Formula & Space group & Case & experiment & Method & Remark & Result \\
\hline
Sr3Ca & P63/mmc & - & - & GGA-PBEsol & - & E$_f$ 0.01 eV/atom \\
Sb$_2$SeTe$_2$ & Pm & - & - & GGA-PBE & - & minimum atomic pair distance r$_{min}$ 2.776 angstrom \\
Sb$_2$Se$_2$Te & R3m & atomically thin sheet, 2 layers & - & r2SCAN+D3(BJ) & - & calculated E$_g$^dir 0.501 eV \\
(010) MnP-type NiGe surface & - & 8.6 Å film & - & PET-OMat-S (machine-learned potential) & - & specific surface energy 1.37 J/m2 \\
(11-20) La$_2$FeAlO$_6$ surface & R-3 & 8.3 Å film & - & MACE-MPA-0 (machine-learned potential) & not the ground state & specific surface energy 0.94 J/m2 \\
NaMnAs & P4/nmm & As$_{\mathrm{Mn}}^{0}$, 24-atom cell & - & GGA-PBE & - & average outward displacement of the defect's nearest neighbors 0.234 angstrom; max. displacement of host atoms 0.234 angstrom \\
ordered Zr$_{0.5}$Ti$_{0.5}$O$_2$ & C2/m & - & - & SevenNet-0 (machine-learned potential) & - & volume 13.3 Å³ per atom \\
TiTaAl$_4$ & Amm2 & - & - & r²SCAN & - & density of states N(E) averaged over approximately E$_F$ ± 0.4 eV 0.391 states/eV per atom \\
Au$_5$Sn & R32 & Al$_{\mathrm{Sn}}$, 1 in 4 & - & GGA-PBE & - & a 5.112 angstrom; lattice parameter c 14.77 angstrom; average distance from the dopant site to its 12 nearest neighbors 2.899 angstrom; atomic volume change ΔΩ/Ω$_0$ -1.723 % \\
B$_2$NP & P3m1 & v$_{\mathrm{P}}^{0}$, 36-atom cell & - & rSCAN & - & total magnetic moment per cell 1 μB; largest local spin magnetic moment μ$_{spin}$ 0.161 μB \\
ordered W$_{0.5}$Mo$_{0.5}$N & Pnnm & - & - & GGA-PBEsol & doubtful: it includes the strain energy of another functional's geometry & E$_f$ -0.71 eV/atom \\
Ti$_3$MoAl$_8$ & Imm2 & v$_{\mathrm{Al}}^{0}$ (site 1 of 8), 24-atom cell, from the pure elements & - & PET-OMat-S (machine-learned potential) & - & formation energy 1.77 eV \\
(010) Li$_3$Zn$_2$SbO$_6$ surface & C2/m & 13.7 Å film & - & PBE0@PBE & - & calculated energy band gap 4.80 eV \\
(010) CuAl$_2$ surface & Cmmm & 5.8 Å film & - & GGA-PBEsol & - & density of states N(E) averaged over approximately E$_F$ ± 0.2 eV 0.363 states/eV per atom \\
(0001) MnFe$_2$ surface & P-3m1 & 4.8 Å film & - & GGA-PBEsol & - & specific surface energy 2.90 J/m2 \\
SnSiC2 & P-6m2 & - & - & LDA & - & volume 16.1 Å³ per atom \\
GeCSi$_2$O$_8$ & P3 & - & - & GGA-PBEsol & - & calculated energy band gap 4.04 eV \\
Hg$_3$Mg$_3$Se$_4$S$_2$ & Cm & - & - & LDA & doubtful: the gap is so narrow that the bands may be inverted & electron band mass 0.04 mₑ \\
(11-20) LiPd surface & P-6m2 & 9.6 Å film & - & GGA-PBEsol & - & average nearest-neighbour interatomic distance 2.575 angstrom; slab thickness d between the centres of the outermost atoms 8.852 angstrom; minimum atomic pair distance r$_{min}$ 2.487 angstrom \\
LiGaS$_2$ & Pna2$_1$ & v$_{\mathrm{S}}^{0}$ (site 1 of 2), 32-atom cell & undoped LiGaS2 (orthorhombic Pna21): band gap = 4.15 eV (single crystal, optical absorption) & HSE06@PBE & - & calculated max. energy gap near E$_F$ 3.349 eV; calculated energy gap between occupied and unoccupied states 3.349 eV \\
PdAuSn$_8$ & C222 & - & - & RPBE & doubtful: it includes the strain energy of another functional's geometry & E$_f$ -0.12 eV/atom \\
NbWS$_3$Te & P3m1 & - & - & LDA & doubtful & density of states N(E) averaged over approximately E$_F$ ± 0.4 eV 0.486 states/eV per atom \\
(11-20) NaInSe$_2$ surface & R-3m & 7.9 Å film & - & HSE & - & calculated energy band gap 2.77 eV \\
L11 PtCu & R-3m & - & a = 2.7, c = 12.9 Å (L1_1 (rhombohedral, ordered)) & GGA-PBEsol & - & a 2.696 angstrom; lattice parameter c 12.78 angstrom \\